DFT results

Within r2SCAN+rVV10, β-germanium disulfide is found to have a lowest zone-centre optic mode frequency (negative when imaginary) of 23.08 1/cm.
In$_2$Ga$_2$PSb$_3$ (P$\bar{4}$m2) (in the In$_2$Al$_2$PSb$_3$ lattice) was studied in r2SCAN, where its bulk elastic modulus equals 51 GPa.
Within PBEsol+SOC, murdochite-type Mg$_6$MnO$_8$ is found to have a theoretical bandgap of 2.18 eV.
Within r2SCAN, Pb$_5$Ge$_3$O$_8$ (Cm) is found to have a theoretical minimum direct band gap of 2.094 eV.
C$_7$H$_{10}$O$_5$ (P2$_1$) was studied in r2SCAN+D3(BJ), where its lowest zone-centre optic mode frequency (negative when imaginary) equals 44.05 1/cm.
Cu2ZnCdGa2S6 (P1) (+2.4% biaxial strain in the (001) plane, other dimensions held) was studied in BEEF-vdW, where its average electron effective mass equals 0.12 m₀.
Within PBEsol+DMFT, ScFeC$_2$ (P4/nmm) is found to have a theoretical bandgap of 0.00 eV.
Within r2SCAN, Mg3Y3Hg3TlIn2 (Imm2) is found to have a d$_{max}$ from Mg to its first coordination shell of 3.171 Å.
magnesium hexafluorostannate (Fm$\bar{3}$m) was studied in PBEsol, where its average electron effective mass equals 0.61 m₀.
Within HISS, Ba$_2$CdS$_3$ (Pnma) is found to have a theoretical minimum direct band gap of 3.403 eV.
Ag$_2$Ga$_2$Se$_3$S (Fmm2) (in the In$_2$Ga$_2$Se$_3$S lattice) was studied in r2SCAN (remark: doubtful: the cells may differ in a second way, such as a distortion that only some of them made, so their differences needn't come from the stated change), where its theoretical bandgap equals 0.69 eV.
MgAl$_2$GeO$_6$ (P$\bar{3}$m1) was studied in B3PW91, where its strong-absorption onset (α = 10 μm⁻¹) equals 6.549 eV, its reflectance (589 nm) equals 6.822 %, its refractive index n (λ = 589 nm) equals 1.706, its k (589 nm) equals 0.028, its refractive index n (λ = 193 nm) equals 1.957 and its k (193 nm) equals 0.112.
Within rVV10, BiSb$_3$P$_4$Se$_4$ (P1) (in the BiSb$_3$P$_4$S$_4$ lattice) is found to have a G$_H$ of 14.09 GPa, a Hill Young's modulus E$_H$ of 36.26 GPa and a Poisson's ratio (Voigt–Reuss–Hill average) of 0.287.
Within r2SCAN, a sheet of InS is found to have an average in-plane Young's modulus of the sheet of 60.04 N/m.
La$_2$Y$_2$In$_2$O (I4/mmm) was studied in PBEsol, where its density ρ equals 6.311 g/cm3, its mean nearest-neighbour (NN) spacing equals 2.735 Å, its unit-cell edge length a equals 4.690 Å, its cell length c equals 16.78 Å and its mean Y-site bond distance (CN = 2) equals 2.345 Å.
Within PET-OMat-S (machine-learned potential), Ni$_3$Cu$_3$Ga$_2$ (Pmmm) (+3% isotropic strain within the (010) plane) is found to have a strain-induced change in total energy of 11.12 meV per atom and a mean in-plane stress (negative in compression) of 4.601 GPa.
Within SCAN, TlIrS$_2$ (P6$_3$/mmc) is found to have an E$_{form}$ of -0.42 eV per atom.
Within SevenNet-l3i5+D3(BJ) (machine-learned potential), YGeNO2 (Imma) (remark: without LO-TO splitting) is found to have a top zone-centre optical mode of 776 1/cm.
Ge$_2$TeSe$_6$ (C2/m) was studied in HSE06, where its electronic DOS in a window of about ±0.2 eV centered on the Fermi energy equals 0.070 states/eV per atom.
Within r2SCAN, CV$_2$ (Pbcn) (at 10 GPa) is found to have an electronic DOS in a window of about ±0.4 eV centered on the Fermi energy of 0.555 states/eV per atom.
InSbSe$_2$ (R3m) was studied in optB88-vdW, where its theoretical minimum direct band gap equals 0.475 eV.
Within GW (G0W0@PBE), Cs$_3$Cl$_2$Br (P$\bar{3}$m1) is found to have a theoretical bandgap of 7.19 eV.
Cs3PSeS2 (Cc) was studied in LDA (remark: doubtful), where its hole effective mass (harmonic mean over directions) equals 2.102 m₀.
Within HSE06, LiAgScAlSe$_4$ (Aem2) is found to have a volume of 25.6 Å³/atom.
Within WC, La2Ni2O7 (Fd-3m) (remark: doubtful: it includes the strain energy of another functional's geometry) is found to have an E$_{form}$ of -1.90 eV per atom.
Within PET-OMat-S (machine-learned potential), SrCo$_3$V$_4$O$_{12}$ (Im$\bar{3}$) is found to have a lowest zone-centre optic mode frequency (negative when imaginary) of -285.6 1/cm.
Within TM, wolframite-type MgWO4 (P2/c) (-1.5% uniaxial strain along [010], other dimensions held) is found to have a theoretical minimum direct band gap of 3.439 eV. In the lab, unstrained MgWO4 (P2/c) shows a band gap of 4.95 eV (77 K, excitation threshold of thermally stimulated luminescence).
MgHgCdS$_3$ (P3m1) (in the MgHgZnS$_3$ lattice) was studied in PBEsol, where its mean nearest-neighbour (NN) spacing equals 2.422 Å and its mean Cd-site bond distance (CN = 4) equals 2.456 Å.
InB4N3P2 (R3m) was studied in r2SCAN, where its density ρ equals 4.307 g/cm3, its mean nearest-neighbour (NN) spacing equals 1.746 Å, its unit-cell edge length a equals 3.043 Å, its cell length c equals 37.78 Å and its mean In-site bond distance (CN = 4) equals 2.083 Å.
Within LAK, Cs$_2$AgSbF$_6$ (Fm$\bar{3}$m) is found to have a volume of 20.0 Å³/atom.
Te$_3$Se$_4$ (C2/m) (at 1.5 GPa) was studied in LDA (remark: doubtful: it relaxed to a cell whose proportions differ from the given one's by over 8%), where its volume equals 27.3 Å³/atom.
Within PBEsol, NaScAsH (P6$_3$mc) is found to have an elastic stiffness constant C$_{13}$ of 25.39 GPa, an elastic stiffness constant C$_{33}$ of 49.15 GPa, an elastic stiffness constant C$_{44}$ of 28.02 GPa, a Poisson's ratio (Voigt–Reuss–Hill average) of 0.285, a longitudinal sound speed in the polycrystalline material of 4.856 km/s and a S-wave velocity of the polycrystalline material of 2.661 km/s.